{"formula": "orthorhombic GaAlSe3", "sg": "Cmc21, no. 36", "xc": "vdW-DF2", "volume [Å³/atom]": 25.8}
{"formula": "Bi3S3O2", "sg": "I4/mmm", "measured": "a = 3.967, c = 41.285 Å (diffraction)", "xc": "rVV10", "lattice constant a [Å]": 3.998, "lattice constant c [Å]": 43.19, "density [g/cm³]": 7.264, "mean distance to the nearest neighbour [Å]": 2.445}